[PBEsol+DMFT] Co5Ti [No. 38]: largest local d moment surviving at long times in the paramagnet = 0.480 μ_B, largest instantaneous d-shell moment m_inst = 1.617 μ_B, m*/m_band = 1.770
[PBEsol] Fe3Co4Ge [No. 123], at p = 2 GPa: volume = 11.0 Å³ per atom
[PBEsol] NaCu3O2 [P2] (remark: doubtful): harmonic average of the effective mass of holes over crystal directions = 1.684 m_e
[HSE06] FeNi2Ge [Fm-3m]: heat of formation = -0.26 eV atom⁻¹; vs measured: FeNi2Ge (alloy, Pm-3m): formation enthalpy -103.2 kJ/mol, or -0.2674 eV/atom (high-temperature direct reaction calorimetry)
[PBEsol] BaRh3B2 [No. 191]: second-order elastic constant C33 = 398.5 GPa, second-order elastic constant C44 = 85.62 GPa, ν (Hill average) = 0.279, longitudinal sound speed in the polycrystalline material = 5.917 km s⁻¹, polycrystalline transverse sound velocity = 3.273 km s⁻¹, ΘD (elastic) = 453.3 K
[PBEsol] La2CuSi [No. 25], cell parameters taken from La2CuAl: N(E) within ~0.2 eV of EF = 0.774 states/eV per atom, average electron speed at the Fermi level = 2.357 10⁵ m/s, intraband plasma frequency ωp (isotropic average) = 2.424 eV, direction-averaged ρλ = 20.89 10⁻¹⁶ Ω m²
[HSE06] Ta2Zr2GeSi [No. 99]: volume = 17.8 Å³ per atom
[Stillinger-Weber (force field)] CdZnSSe [R3m], -4.5% uniaxial strain along [0001]: E_strain = 15.80 meV atom⁻¹, uniaxial stress (+ tensile, − compressive) = -4.712 GPa